First-principles data

Compound	Symmetry	System	observed	Theory	Remark	Result
Al11NiTi4	P4mm	neutral Ti-site vacancy (site 3 of 4), supercell of 32 atoms	-	PBE	-	average outward relaxation of the first-neighbor shell around the defect -0.081 Å; largest displacement of a host atom 0.168 Å
AgInSe2(11-20) surface	P3m1	thickness t = 6.4 Å	-	PBEsol	-	surface energy 0.2 J/m2
Ni2GaAl2	P3m1	(11-20) surface, 4.0 Å film	-	PBEsol	doubtful	D(E) averaged from about 0.2 eV below to about 0.2 eV above E_F 0.698 states/eV per atom
Nb2W3Mo2	C2/m	(100) surface, 4.9 Å film	-	LDA	-	average nearest-neighbor distance 2.610 Å; slab thickness d between the centres of the outermost atoms 3.976 Å; min. internuclear distance 2.586 Å
AsCa2Mg4N3	Cm	neutral Ca interstitial, relative to the pure elements, supercell of 50 atoms	-	PBE+D3(BJ)	doubtful: it includes the strain energy of another functional's geometry	E_f 1.6 eV
Fe5Ni4Pt	P4/mmm	-	-	PBE	-	D(E) averaged from about 0.4 eV below to about 0.4 eV above E_F 0.779 states/eV per atom; spin polarisation near the Fermi level -42.81 %; maximum atom-resolved spin moment 2.639 Bohr magnetons
Au5Sb	R32	Sn dopant on a Sb site, substitution level 1/4	-	PBEsol	doubtful	D(E) averaged from about 0.4 eV below to about 0.4 eV above E_F 0.294 states/eV per atom
AsIn2N(100) surface	Pmn21	thickness t = 7.8 Å	-	PBE+D3(BJ)	-	conduction band minimum below the vacuum level 4.3 eV
MgZn3O4	Pmm2	-	-	PBEsol	-	a 3.236 Å; b 6.451 Å; unit-cell parameter c 4.540 Å
Al3SiSnY2	Cm	-	-	PBEsol	-	a 10.39 Å; b 4.107 Å; unit-cell parameter c 6.797 Å; density 4.711 g/cc; average nearest-neighbor distance 2.729 Å; conventional unit-cell parameter β 99.80 °
Al3Ga3AsP5	Cm	-	-	PET-MAD-S 1.6 (machine-learned potential)	-	Voigt–Reuss–Hill shear modulus 46.62 GPa; VRH-averaged elastic modulus E 116.4 GPa; highest Gamma-point phonon wavenumber of the calculated cell 439.3 cm⁻¹; alloy formation enthalpy from the Cm parent compounds AlGaAs2 and AlGaP2 2.901 meV atom⁻¹
ordered In0.5Ga0.5S(100) surface	Pmn21	thickness t = 3.8 Å	-	HSEsol	-	conduction band minimum below the vacuum level 4.3 eV
Co4NbTi	F-43m	Hf dopant on a Nb site, substitution level 1/4	-	PBEsol	-	a 6.607 Å; ⟨d⟩ from the doped site to its 16 NNs 2.796 Å; relative variation of the volume per atom 0.800 %
KLaO2	R-3m	neutral K vacancy, 28-atom cell	-	PBE+D3(BJ)	-	calculated largest energy gap near the Fermi level 3.993 eV; calculated HOMO-LUMO gap 0.000 eV
HfTi2VO8	Cmmm	neutral Ti vacancy, 24-atom cell	-	PBEsol	-	average outward relaxation of the first-neighbor shell around the defect 0.182 Å; largest displacement of a host atom 0.329 Å
Bi3Te2Se	P3m1	Br substituting for Se (site 1 of 2), 1 in 6	-	HSE06	doubtful	total spin magnetic moment of the cell 0.500 Bohr magnetons; maximum atom-resolved spin moment 0.102 Bohr magnetons
HfTeH2	P4/mmm	-	-	PBE	-	calculated band gap 0.0 eV
B4ReV	P-6m2	-	-	MACE-MPA-0 (machine-learned potential)	-	K_0 252 GPa
Mg8S3Se5	R3m	-	-	PBEsol	-	calculated largest energy gap near the Fermi level 2.538 eV; calculated HOMO-LUMO gap 2.538 eV
CdMgTe3Zn	P3m1	-	-	r2SCAN+D3(BJ)	-	calculated largest energy gap near the Fermi level 1.547 eV; calculated HOMO-LUMO gap 1.547 eV
AgIn	P3m1	-	-	optB88-vdW	doubtful: it includes the strain energy of another functional's geometry	formation energy from the elements 0.1 eV atom⁻¹
As6B5Ga	Cm	Si dopant on an As site (site 5 of 6), substitution level 1/18	-	r2SCAN	-	substitution energy E_sub 0.3 eV
CHf2N2Ti	P-3m1	neutral N-site vacancy, supercell of 24 atoms	-	LDA	-	D(E) averaged from about 0.4 eV below to about 0.4 eV above E_F 0.334 states/eV per atom
ordered In0.5Al0.5As0.5Sb0.5(11-20) surface	R3m	thickness t = 6.5 Å	-	PBE	-	average nearest-neighbor distance 2.597 Å; slab thickness d between the centres of the outermost atoms 5.245 Å; min. internuclear distance 2.486 Å
B4CoMn	Pmm2	-	-	MACE-MPA-0 (machine-learned potential)	doubtful: it relaxed to a cell whose proportions differ from the given one's by over 8%	K_0 226 GPa
Au(111) surface	-	thickness t = 14.1 Å	Au (fcc, Fm-3m): mean surface energy = 1.4 J/m² (solid surface tension)	PBE	doubtful: it includes the strain energy of another functional's geometry	surface energy 0.6 J/m2
Ag3AsS4	P-43m	Si dopant on an As site, substitution level 1/4	-	r2SCAN	-	substitution energy E_sub -2.0 eV
ordered Cd0.5Zn0.5Se(010) surface	Cm	thickness t = 8.3 Å	-	PBEsol	-	valence band maximum below the vacuum level 5.8 eV
C2HfSi(11-20) surface	P63mc	thickness t = 6.6 Å	-	PET-MAD-S 1.6 (machine-learned potential)	-	surface energy 1.6 J/m2
AlMoSi	P3212	-	-	PBEsol	-	a 4.717 Å; unit-cell parameter c 6.574 Å
dhcp Co	P63/mmc	(0001) surface, 6.0 Å film	Co (hcp, P63/mmc): work function = 5.1 eV ((0001) face, 300 K, photoemission)	PBEsol	-	workfunction 5.2 eV
TiIrSi2	P21/m	(010) surface, 6.0 Å film	-	PBE	-	D(E) averaged from about 0.2 eV below to about 0.2 eV above E_F 0.682 states/eV per atom